r²SCAN+rVV10 gives rhombohedral InGaS2 (R3m) an enthalpy of formation of -0.74 eV/atom.

r²SCAN+rVV10 predicts that a rhombohedral GaAlNAs(11-20) slab (R3m) (5.4 Å thick film) (remark: doubtful: it includes the strain energy of another functional's geometry) has a surface energy σ of 0.74 J m-2.

HSE06@PBE gives rhombohedral InAlN2 (R-3m) a theoretical E_gap of 2.74 eV. Measurements on Al0.5In0.5N (alloy, wurtzite, P63mc) find an optical gap of 2.56 eV (film, sputtered on sapphire, degenerate n-type 10^20-10^21 cm-3, Burstein-Moss shifted).

PBE+D3(BJ) gives a substitutional P impurity at the S site (P_S) in trigonal In3GaSe3S (P3m1) (substitution level 1/4) (remark: doubtful: the moment doesn't fit the electron count, so bands are partly filled on this k-mesh) a net magnetic moment of the simulation cell (spin only) of 0.557 μ_B and a largest local magnetic moment (spin contribution) of 0.063 μ_B.

HSE06 predicts that hexagonal Na3P (P63/mmc) has a theoretical largest eigenvalue gap in the neighborhood of the Fermi level of 1.143 eV and a theoretical HOMO-LUMO gap of 1.143 eV.

r²SCAN predicts that an orthorhombic ThRu2B2(001) slab (Fddd) (10.0 Å thick film) has an average nearest-neighbor distance ⟨dNN⟩ of 2.196 Å, a film thickness (nucleus to nucleus) of 9.395 Å and a shortest interatomic distance of 1.967 Å.

optB88-vdW predicts that tetragonal Ta3Al5 (P4/mmm) has a density of states within about 0.4 eV of the Fermi energy of 0.430 states/eV per atom.

PBE gives monoclinic Zn4Sn3GeO12 (Cm) an enthalpy of formation of -1.39 eV/atom.

HSE06 gives the (110) surface of zinc-blende SiGe (F-43m) (9.9 Å film, hydrogen-capped) a theoretical minimum vertical band gap of 1.816 eV.

EAM (force field) predicts that rhombohedral Ni2Al5 (R-3m) has an elastic stiffness c44 of 51.70 GPa.

PET-OMat-S (machine-learned potential) gives trigonal CdMnTe2 (P-3m1) a G_VRH of 10.30 GPa, a polycrystalline Young's modulus (Hill) of 28.80 GPa, an elastic stiffness c11 of 64.91 GPa, an elastic stiffness c12 of 38.39 GPa, an elastic stiffness c13 of 37.82 GPa and an elastic stiffness c33 of 69.12 GPa.

r²SCAN+D3(BJ)-ATM gives a neutral Al monovacancy (V_Al) (6-fold site) in θ-aluminum oxide (aluminum-rich, 30 atoms/cell) (remark: doubtful: it includes the strain energy of another functional's geometry) a formation enthalpy of 13.40 eV.

PBE predicts that monoclinic W3GeSi5 (C2) (remark: doubtful: it includes the strain energy of another functional's geometry) has an enthalpy of formation of -0.16 eV/atom.

PBEsol predicts that a sheet of Ga2TeS (remark: doubtful) has an electron affinity χ of 3.88 eV.

LDA predicts that a (001)-oriented surface of tetragonal Au (gold) (I4/mmm) (10.1 Å thick film) (remark: doubtful: it includes the strain energy of another functional's geometry) has a surface energy σ of 1.62 J m-2. Experimentally, Au (Fm-3m) has a mean surface energy of 1.37 J/m² (measurement temperature uncertain).

vdW-DF2 predicts that a (101)-oriented surface of tetragonal Ni2B (dinickel boride) (I4/mcm) (4.8 Å thick film) has a work function φ of 4.89 eV.

PET-OMAD-S (machine-learned potential) gives HfZrTiN3 (Imm2) an enthalpy of formation of -1.93 eV/atom.

PBEsol gives ilmenite-type ZnSnO3 (R-3) a volume of 11.4 Å³ per atom.

HSE06 gives an α-quartz silicon dioxide(0001) slab (9.1 Å thick film) a theoretical minimum vertical band gap of 5.514 eV. Experiment gives bulk SiO2 (P42/mnm) an optical gap of 8.75 eV (single crystal, 290 K, optical absorption threshold).

HSE06@PBE predicts that a rhombohedral HfSiC2(11-20) slab (R3m) (8.3 Å thick film) has an IP of 4.16 eV.

PBE predicts that a neutral Ta monovacancy (V_Ta) in rock-salt tantalum monocarbide (cell size N_atoms = 32) has a density of states within about 0.4 eV of the Fermi energy of 0.311 states/eV per atom.

PBEsol predicts that rhombohedral GdTh2Fe9 (R3m) has a volume of 14.8 Å³ per atom.

MACE-MPA-0 (machine-learned potential) predicts that monoclinic HfZrGe2O8 (Cm) has a transverse acoustic velocity vT in polycrystalline form of 2.119 km s⁻¹ and a θD from the mean sound velocity of 302.1 K.

PBEsol predicts that a trigonal InGa2PAs2(11-20) slab (P3m1) (6.1 Å thick film) has a surface energy σ of 0.65 J m-2.